orthorhombic TiNiSi (Pnma); DFT-PBE; mean atomic volume 13.2 Å3/atom; vs experiment: volume = 13.19 Å³/atom (diffraction)
Ti$_2$MoAl (Fm$\bar{3}$m, #225); PET-OMat-S (machine-learned potential); mean atomic volume 16.0 Å3/atom
SrSnO$_3$ (Imma, #74); SevenNet-l3i5 (machine-learned potential); mean atomic volume 13.8 Å3/atom; vs experiment: SrSnO3 (Pnma): volume = 13.13 Å³/atom (diffraction)
Mn$_2$CoNi (P4/mmm, #123); MEAM (force field) (remark: doubtful: it relaxed to a cell whose proportions differ from the given one's by over 8%); mean atomic volume 11.5 Å3/atom
Mg$_2$Zn (P$\bar{6}$2m, #189); DFT-PBE; mean atomic volume 19.7 Å3/atom
InAlAs$_2$ (P$\bar{3}$m1, #164); SevenNet-l3i5 (machine-learned potential); mean atomic volume 21.7 Å3/atom
Ta2WCN2 (Pm); DFT-r2SCAN; mean atomic volume 11.4 Å3/atom
L10 PdAu; DFT-r2SCAN; mean atomic volume 16.2 Å3/atom
Si2GeC (P-4m2); SCAN; mean atomic volume 15.1 Å3/atom
W$_2$MoS$_4$Se$_2$ (Cm, #8); rev-vdW-DF2; mean atomic volume 18.8 Å3/atom
InGa3Sb3As (Amm2); PET-MAD-S 1.6 (machine-learned potential); mean atomic volume 28.9 Å3/atom
MnFeGe2 (P21); PET-OMat-S (machine-learned potential); mean atomic volume 13.2 Å3/atom
Sc$_3$TaO$_7$ (C222$_1$, #20); MACE-MPA-0+D3(BJ) (machine-learned potential); mean atomic volume 11.7 Å3/atom
Cs$_5$RbO$_6$ (Imm2, #44); DFT-PBEsol; mean atomic volume 24.8 Å3/atom
BiSbMnFeO6 (R3); PET-OMat-S (machine-learned potential); mean atomic volume 13.0 Å3/atom
zinc-blende CdO; MACE-MPA-0 (machine-learned potential); mean atomic volume 17.1 Å3/atom; vs experiment: CdO (Fm-3m): volume = 12.95 Å³/atom (diffraction)
InAlSb$_2$ (P3m1, #156); PET-OMat-S (machine-learned potential); mean atomic volume 33.3 Å3/atom
Ti$_2$SiO$_6$ (C2, #5); DFT-PBEsol; mean atomic volume 17.6 Å3/atom
SnGe (F$\bar{4}$3m, #216); DFT-PBEsol; mean atomic volume 28.5 Å3/atom
Al$_4$AsP$_3$ (P6$_3$mc, #186); DFT-PBEsol; mean atomic volume 21.0 Å3/atom
HfTi$_2$VO$_8$ (P$\bar{1}$, #2); PET-OMat-S (machine-learned potential); mean atomic volume 11.1 Å3/atom
In$_2$GaSb$_3$ (Imm2, #44); DFT-r2SCAN; mean atomic volume 33.0 Å3/atom
SnBiSbTe$_4$ (R3m, #160); rev-vdW-DF2; mean atomic volume 33.4 Å3/atom
MgAg (R$\bar{3}$m, #166); EAM (force field) (remark: doubtful: it relaxed to a cell whose proportions differ from the given one's by over 8%); mean atomic volume 19.5 Å3/atom; vs experiment: MgAg (Pm-3m): volume = 18.00 Å³/atom (diffraction)
Ta8NbWC10 (P2/m); PET-OMat-S (machine-learned potential); mean atomic volume 11.2 Å3/atom
Pb2SeTe (R-3m); DFT-PBEsol; mean atomic volume 30.8 Å3/atom
HfTiO$_4$ (P2/c, #13); PET-OMat-S (machine-learned potential); mean atomic volume 12.9 Å3/atom
In5GaAl3Sb3As6 (P31m); DFT-PBEsol; mean atomic volume 27.8 Å3/atom
Ga$_4$B$_2$Sb$_5$P (P1, #1); PET-MAD-S 1.6 (machine-learned potential); mean atomic volume 23.2 Å3/atom
PtCoO$_2$ delafossite; DFT-PBEsol; mean atomic volume 10.1 Å3/atom
zabuyelite (Li2CO3) (C2/c); DFT-PBE; mean atomic volume 10.1 Å3/atom; vs experiment: volume = 9.88 Å³/atom (diffraction)
Tl$_3$NSe$_3$ (R3m, #160); DFT-PBE; mean atomic volume 27.8 Å3/atom